Computed values

formula; space group; measured; method; result
trigonal CoFe; P3̄m1; CoFe (Pm-3m): volume = 11.66 Å³/atom (diffraction); DFT (PBEsol); volume per atom 11 Å3/atom
spinel trigermanium tetranitride; -; refractive index = 2.4 (Brillouin scattering combined with laser ultrasonics); HSE06+BSE; "reflectance at 589 nm 19.55 %; refractive index at a wavelength of 589 nm 2.585"